* SrMg6In6 in C2/m, neutral indium self-interstitial, 26-atom cell: HSE03 DOS within ~0.4 eV of EF 0.324 states/eV per atom
* SrMnIrP2 in I-4m2: r2SCAN+SOC DOS within ~0.2 eV of EF 0.509 states/eV per atom
* 2H-MoTe2 in P63/mmc, La substituting for Mo, 1 in 8: DD-r2SCANH (remark: doubtful: a hybrid seldom loses a moment, so this one has probably kept a false state from its start) calculated widest DOS gap near the Fermi level EF 0.480 eV, calculated E_LUMO − E_HOMO 0.000 eV, M_tot per cell 0.000 μ_B, largest local magnetic moment (spin contribution) 0.000 μ_B; vs lab value: undoped MoTe2 (2H, P63/mmc): band gap 0.88 eV (300 K, infrared measurement at ambient conditions)
* Al2GeO5 in Cmcm: MACE-MPA-0 (machine-learned potential) (remark: without LO-TO splitting) maximum zone-center phonon frequency (no LO-TO splitting) 876 1/cm
* GaBAs2 in I-42d, neutral gallium self-interstitial, 64-atom cell, from the pure elements: PBEsol (remark: doubtful) formation energy 4.12 eV
* zircon-type lutetium orthovanadate, cadmium atom occupying a lutetium lattice site, 1 in 8: HSE06 M_tot per cell 1 μ_B
* Sc2VC2 in C2/c, (010) surface plane, 14.5 Å film: HSE06 DOS within ~0.2 eV of EF 0.446 states/eV per atom
* Ag7Al3 in P1, neutral silver vacancy (site 5 of 7), 30-atom cell: HSE06 DOS within ~0.4 eV of EF 0.241 states/eV per atom
* Mn2TiSe4 in Cm: LDA calculated energy band gap 0.00 eV
* BaZn2Sb2 in P4/nmm, (100) surface plane, 7.6 Å film: HSE06 vacuum work function 3.68 eV
* Ba8SrPt4 in P-1, neutral C interstitial, 26-atom cell: r2SCAN DOS within ~0.4 eV of EF 0.631 states/eV per atom
* Ru2Pt5AgAl7 in Cm, Ge substituting for Al (site 4 of 7), 1 in 21: r2SCAN (remark: doubtful: the cells may differ in a second way, such as a distortion that only some of them made, so their differences needn't come from the stated change) DOS within ~0.4 eV of EF 0.568 states/eV per atom